Computed values

DFT (LDA) run on hexagonal ordered Co₂Ge₀.₅Si₀.₅ (space group P6̄m2), on the lattice of Pd4GeSi finished: N(E) within ~0.2 eV of E_F = 1.813 states/eV per atom, electron spin polarization in an energy window around E_F = -54.96 %, highest spin magnetic moment among all atomic sites = 1.373 Bohr magnetons
DFT-PBE run on hexagonal Cu1 Fe1 (space group P6̄m2), -3% biaxial strain in the (10-10) plane finished: N(E) within ~0.2 eV of E_F = 0.734 states/eV per atom, mean magnitude of the group velocity on the Fermi surface = 3.837 10⁵ m/s, electron spin polarization in an energy window around E_F = -40.64 %, highest spin magnetic moment among all atomic sites = 2.414 Bohr magnetons, strain-induced change in total energy = 12.72 meV atom⁻¹, mean in-plane normal stress in the tension-positive convention = -6.906 GPa [experiment: unstrained Fe0.5Cu0.5 (alloy, Fm-3m): ordered moment = 2.35 μB (for Fe, low-temperature saturation magnetization)]
WC run on orthorhombic Ta1 V1 W2 (space group Pmmm) finished: N(E) within ~0.2 eV of E_F = 0.894 states/eV per atom, mean magnitude of the group velocity on the Fermi surface = 5.021 10⁵ m/s
DFT-PBEsol run on tetragonal Co1 Fe1 O2 (space group P4/mmm), +0.75% biaxial strain in the (001) plane (remark: not the ground state) finished: N(E) within ~0.2 eV of E_F = 0.918 states/eV per atom, mean magnitude of the group velocity on the Fermi surface = 1.422 10⁵ m/s, electron spin polarization in an energy window around E_F = -75.90 %, highest spin magnetic moment among all atomic sites = 3.697 Bohr magnetons, strain-induced change in total energy = 0.926 meV atom⁻¹, mean in-plane normal stress in the tension-positive convention = 2.171 GPa
DFT-PBE run on trigonal As2 Ca1 Mn2 (space group P3̄m1), +2% biaxial strain in the (0001) plane, other dimensions held (remark: doubtful) finished: N(E) within ~0.2 eV of E_F = 0.177 states/eV per atom
SCAN run on Bi2RuAlO6 (space group C2/m) finished: N(E) within ~0.2 eV of E_F = 0.404 states/eV per atom
DFT-PBE run on TaNbC2 (space group P-6m2), +1.6% biaxial strain in the (0001) plane, other dimensions held finished: N(E) within ~0.2 eV of E_F = 0.428 states/eV per atom, mean magnitude of the group velocity on the Fermi surface = 6.316 10⁵ m/s
rev-vdW-DF2 run on Ge2Ga2Te5 (space group P-3m1), on the lattice of Ge2Sc2Te5 (remark: doubtful) finished: N(E) within ~0.2 eV of E_F = 0.371 states/eV per atom
DFT-r2SCAN run on cubic Ge1 In1 (space group F4̄3m) finished: N(E) within ~0.2 eV of E_F = 0.662 states/eV per atom, mean magnitude of the group velocity on the Fermi surface = 7.096 10⁵ m/s, second-order elastic constant C11 = 43.40 GPa, second-order elastic constant C12 = 47.24 GPa, second-order elastic constant C44 = 0.50 GPa
DFT-PBE run on rhombohedral C2 Ge3 Si3 Zr2 (space group R3m) finished: N(E) within ~0.2 eV of E_F = 0.621 states/eV per atom
optB88-vdW run on B1 YS finished: N(E) within ~0.2 eV of E_F = 0.454 states/eV per atom, mean magnitude of the group velocity on the Fermi surface = 8.818 10⁵ m/s, isotropic shear modulus μ (Hill approximation) = 45.83 GPa, VRH Young's modulus = 118.6 GPa, second-order elastic constant C11 = 242.6 GPa, second-order elastic constant C12 = 22.73 GPa [experiment: shear modulus = 48.9 GPa (from the elastic constants, on a single crystal), Young's modulus = 125.5 GPa (single crystal, isotropic average of ultrasonic single-crystal elastic constants), C11 = 250 GPa, C12 = 20 GPa]
LAK run on TiNbCo6 (space group P4/mmm) finished: N(E) within ~0.2 eV of E_F = 0.591 states/eV per atom
LAK run on cubic Ba2 Nb1 O6 Zr1 (space group Fm3̄m) finished: N(E) within ~0.2 eV of E_F = 0.216 states/eV per atom
DFT-PBEsol run on orthorhombic Au3 In3 Ti2 (space group Amm2), at 6 GPa finished: N(E) within ~0.2 eV of E_F = 0.629 states/eV per atom
DFT-PBEsol run on orthorhombic Nb2 Si6 V1 (space group C222) finished: N(E) within ~0.2 eV of E_F = 0.447 states/eV per atom
DFT-r2SCAN run on MnFe2 (space group P-3m1), -1% biaxial strain in the (0001) plane finished: N(E) within ~0.2 eV of E_F = 0.821 states/eV per atom, electron spin polarization in an energy window around E_F = 48.65 %, highest spin magnetic moment among all atomic sites = 2.438 Bohr magnetons
DFT (LDA) run on Mn6SnBi (space group P-6m2), -1% biaxial strain in the (11-20) plane finished: N(E) within ~0.2 eV of E_F = 0.996 states/eV per atom, electron spin polarization in an energy window around E_F = -2.84 %, highest spin magnetic moment among all atomic sites = 2.127 Bohr magnetons
rSCAN run on monoclinic Pt2 Se4 Ta1 Te2 (space group C2/m) finished: N(E) within ~0.2 eV of E_F = 0.660 states/eV per atom
LAK run on FeB-type HfSi, -2% uniaxial strain along [100] finished: N(E) within ~0.2 eV of E_F = 0.197 states/eV per atom
rev-vdW-DF2 run on AgAlTe2 (space group Amm2), at 0.5 GPa finished: N(E) within ~0.2 eV of E_F = 0.242 states/eV per atom, mean magnitude of the group velocity on the Fermi surface = 9.032 10⁵ m/s
DFT-r2SCAN run on monoclinic C1 Si3 Sn1 (space group C2/m) (remark: doubtful) finished: N(E) within ~0.2 eV of E_F = 0.298 states/eV per atom
r2SCAN+D3(BJ) run on orthorhombic As1 Bi1 Ga1 In1 (space group Pmm2) (remark: doubtful) finished: N(E) within ~0.2 eV of E_F = 0.037 states/eV per atom
DFT-PBEsol run on orthorhombic Br3 Cl3 Na2 Os1 (space group Fmm2) finished: N(E) within ~0.2 eV of E_F = 0.513 states/eV per atom, electron spin polarization in an energy window around E_F = -95.77 %, highest spin magnetic moment among all atomic sites = 1.293 Bohr magnetons
DFT-PBE run on monoclinic Ca1 Ge4 Ni4 Zr1 (space group C2/m) finished: N(E) within ~0.2 eV of E_F = 0.702 states/eV per atom